DFT results

According to PBEsol, PtAg (Pmmn, orthorhombic) has a mean atomic volume of 15.8 Å³/atom.

According to LDA, Ca₄GeTe₅ (I4, tetragonal) has a mean atomic volume of 29.2 Å³/atom.

At the HSE06 level, Cs₂RuO₂Cl₄ (I4/mmm, tetragonal) shows a mean atomic volume of 30.7 Å³/atom.

At the r2SCAN level, TbAg₂Si₂ (I4/mmm, tetragonal) shows a mean atomic volume of 18.4 Å³/atom. Measurements on it find a volume of 18.29 Å³/atom (diffraction).

According to OFR2, Te (Pm3̄m, cubic) has a mean atomic volume of 31.4 Å³/atom. When Te (P3221) is measured, the volume is 33.77 Å³/atom (diffraction).

At the r2SCAN level, Na₂CuAs (Cmcm, orthorhombic) shows a mean atomic volume of 20.8 Å³/atom.

At the HSE06 level, RbAlO₂ (I4̄2d, tetragonal) shows a mean atomic volume of 15.5 Å³/atom. When RbAlO2 (Fd-3m) is measured, the volume is 15.47 Å³/atom (diffraction).

According to HSE06, NaCuF3 (Pnma) has a mean atomic volume of 12.0 Å³/atom.

According to PBEsol, Ag4Hg2Sn2SeS3Te4 (Cm) has a mean atomic volume of 28.6 Å³/atom.

At the PET-OMat-S (machine-learned potential) level, Fe₅SbAs₃ (Imm2, orthorhombic) shows a mean atomic volume of 14.6 Å³/atom.

According to PBEsol, TaMoN (Cm) (remark: doubtful: it relaxed to a cell whose proportions differ from the given one's by over 8%) has a mean atomic volume of 12.5 Å³/atom. Experiment gives TaMoN (P4/nmm) a volume of 12.34 Å³/atom (diffraction).

According to AM05, RbLiSnBrCl₅ (P1, triclinic) has a mean atomic volume of 32.1 Å³/atom.

At the r2SCAN level, In₂GaPSb₂ (P3m1, trigonal) shows a mean atomic volume of 29.9 Å³/atom.

According to MACE-MPA-0 (machine-learned potential), Zr5NbB4C (C2/m) has a mean atomic volume of 15.1 Å³/atom.

At the MACE-MPA-0+D3(BJ) (machine-learned potential) level, InRhBr₆ (C2, monoclinic) shows a mean atomic volume of 28.6 Å³/atom.

At the PBEsol level, chalcopyrite BeGeAs₂ shows a mean atomic volume of 19.6 Å³/atom.

According to PBEsol, Pd₃Au₄Cu (C2/m, monoclinic) has a mean atomic volume of 15.4 Å³/atom.

According to PBEsol, YNbSe₄ (C2/c, monoclinic) has a mean atomic volume of 23.8 Å³/atom.

According to r2SCAN, ordered Mg₀.₅Zn₀.₅Sc (Fm3̄m, cubic) has a mean atomic volume of 20.6 Å³/atom.

According to PBEsol, HfVBi (I4/mmm, tetragonal) has a mean atomic volume of 20.8 Å³/atom.

According to r2SCAN+D3(BJ), TiMo₂S₃Se₃ (Cm, monoclinic) has a mean atomic volume of 19.4 Å³/atom.

At the PET-OMat-S (machine-learned potential) level, AuInSTe (Cm, monoclinic) shows a mean atomic volume of 30.2 Å³/atom.

At the PET-OMat-S+D3(BJ) (machine-learned potential) level, ScAgSe2 (P212121) shows a mean atomic volume of 21.4 Å³/atom.

According to SevenNet-l3i5 (machine-learned potential), AgAu2I4 (C2) has a mean atomic volume of 41.6 Å³/atom.

According to SevenNet-0 (machine-learned potential), Cd4Te3Se (P-43m) has a mean atomic volume of 34.7 Å³/atom.

At the HSE06 level, VGaO₃ (Cmcm, orthorhombic) (remark: not the ground state) shows a mean atomic volume of 10.1 Å³/atom.

At the r2SCAN level, Mg3Ga (Cmcm) shows a mean atomic volume of 20.4 Å³/atom.

At the EAM (force field) level, Ti₄Mo₅ (Fmmm, orthorhombic) shows a mean atomic volume of 16.4 Å³/atom.

According to r2SCAN+rVV10, Ge6SnSe8 (R-3) has a mean atomic volume of 25.9 Å³/atom.

According to SCAN, Sr₅Bi₂O₂ (P4/mmm, tetragonal) has a mean atomic volume of 28.9 Å³/atom.

According to r2SCAN, TiIn₂ (Cmmm, orthorhombic) has a mean atomic volume of 20.2 Å³/atom.

At the Stillinger-Weber (force field) level, ordered Cd₀.₅Hg₀.₅Te (Pmn2₁, orthorhombic) shows a mean atomic volume of 36.6 Å³/atom.